1. MoNbVP₃ (space group #146), -0.8% equibiaxial strain in (0001): SevenNet-0 (machine-learned potential) volume 15 Å³ per atom
2. Lu₂S (space group #186): DFT (PBEsol) volume 23 Å³ per atom
3. ZnO (space group #156): PET-MAD-S 1.6 (machine-learned potential) volume 12 Å³ per atom; vs experimental value: ZnO (P63mc): volume = 11.80 Å³/atom (diffraction)
4. NaH₃N₃C₃O₃Cl (space group #160): DFT (PBEsol) volume 14 Å³ per atom
5. SnLiKS₂ (space group #12), at 3 gigapascals: PET-MAD-S 1.6+D3(BJ) (machine-learned potential) volume 23 Å³ per atom
6. SiO₂ (space group #5): BEEF-vdW volume 17 Å³ per atom; vs experimental value: SiO2 (P3121): volume = 12.56 Å³/atom (diffraction)
7. Lu2RhNi (space group P4/mmm): PET-OMat-S (machine-learned potential) volume 18 Å³ per atom
8. Ga₆TiMg (space group #123): MACE-MPA-0 (machine-learned potential) volume 17 Å³ per atom
9. ordered CdS₀.₆Te₀.₄ (space group #160): Stillinger-Weber (force field) volume 28 Å³ per atom
10. MgCd2Hg2Se5 (space group Imm2): DFT (PBEsol) volume 28 Å³ per atom
11. ZrTi2O (space group Cmmm): MACE-MPA-0 (machine-learned potential) volume 15 Å³ per atom
12. CuRuNb₂ (space group #65): GAM volume 16 Å³ per atom
13. Zn₂BeS₃ (space group #44), at 6 gigapascals: PET-OMAD-S (machine-learned potential) volume 16 Å³ per atom
14. GaTiB (space group #187): DFT-LDA volume 12 Å³ per atom
15. TiSiO4 (space group I-4), +2% biaxial strain in the (001) plane: DFT (PBEsol) volume 21 Å³ per atom
16. RbCN (space group #59): vdW-DF-cx volume 26 Å³ per atom